Calculated properties

SCAN predicts that Au2Ba in P6/mmm, #191 has a calculated band gap of 0.00 eV.

DFT-PBEsol predicts that Br3ClNa4 in Pm-3m, #221 (+2% biaxial strain in the (001) plane, other dimensions held) has a mean electron mass of 0.33 m_e.

DFT-PBE gives CdHgSeTe in I-4m2, #119 a density of 6.445 g/cm³, a mean distance to the nearest neighbour of 2.751 Å, a lattice constant a of 9.111 Å, a lattice constant c of 12.90 Å and a mean distance from the Hg site to its 4 nearest neighbours of 2.801 Å.

DFT-HSE06 predicts that MoS2Se2W in P-3m1, #164 has a calculated smallest direct gap of 1.887 eV. Experiment gives MoS2Se2W (alloy, P63/mmc) an optical gap of 1.74 eV (nanostructure, UV-Vis absorbance).

DFT-PBEsol predicts that AlAsInSb in Pmm2, #25 (+0.5% biaxial strain in the (001) plane) (remark: doubtful: the gap is so narrow that the bands may be crossed or inverted) has a calculated smallest direct gap of 0.041 eV.

DFT-PBE predicts that Ni2O4Zn in Fd-3m, #227 (+3.6% biaxial strain in the (111) plane, other dimensions held) has a mean distance to the nearest neighbour of 1.997 Å, a shortest distance from O to its first shell of neighbours of 1.985 Å and a longest distance from O to its first shell of neighbours of 2.062 Å.

PBE+D3(BJ) gives O4RuW in P-6m2, #187 a density of 8.297 g/cm³, a mean distance to the nearest neighbour of 2.041 Å, a lattice constant a of 2.855 Å, a lattice constant c of 9.893 Å and a mean distance from the Ru site to its 6 nearest neighbours of 2.028 Å.

PET-OMat-S (machine-learned potential) predicts that Ge5Si3Sn2 in C2, #5 (-3% uniaxial strain along [100], other dimensions held) has an energy relative to the unstrained cell of 8.154 meV/atom and a uniaxial stress, positive in tension of -3.585 GPa.

DFT-PBE gives Cd2SSe in R3m, #160 (R3m order with 12% unlike pairs) an energy relative to the R3m order with 25% unlike pairs of -0.163 meV/atom.

MS2 gives Ga3AlAs4 in Amm2 (remark: doubtful: it includes the strain energy of another functional's geometry) an energy relative to the Pmm2 order of -0.064 meV/atom.

DFT-HSE06 gives a two-dimensional structure of InSb3Te6 (on the lattice of BiSb3Te6) (remark: doubtful) an electron affinity of 4.76 eV.

DFT-PBE predicts that Ba2O6SnZr in P4/mmm, #123 has a bulk modulus of 144 GPa.